Crystal; Symmetry; Functional; Average volume per atom [Å³/atom]; experimental value
AgC2Rb; P42/mmc, No. 131; PET-OMAD-S (machine-learned potential); 26.6; -
fluorite-type In2Pt; -; MACE-MPA-0 (machine-learned potential); 22.7; volume 21.37 Å³/atom (diffraction)
wurtzite-derived Mg2N3Sb; Cmc21, No. 36; r²SCAN; 13.5; -
CoIr2Si2; P-3m1, No. 164; PBEsol; 13.1; -